DFT results

1. tetragonal LaNbO4 in I41/amd, No. 141: HSE calculated Eg 5.74 eV [expt.: LaNbO4 (monoclinic fergusonite, C2/c): band gap = 4.35 eV (powder, UV-vis diffuse reflectance)]
2. hexagonal C2HfSi in P63mc, No. 186: GW (G0W0@PBEsol) calculated Eg 1.46 eV
3. monoclinic C6H8Cl2N2Pd in P2/c, No. 13, -1% biaxial strain in the (010) plane: r2SCAN+rVV10 calculated Eg 1.49 eV
4. triclinic C48H20I4 in P-1, No. 2: rVV10 calculated Eg 2.03 eV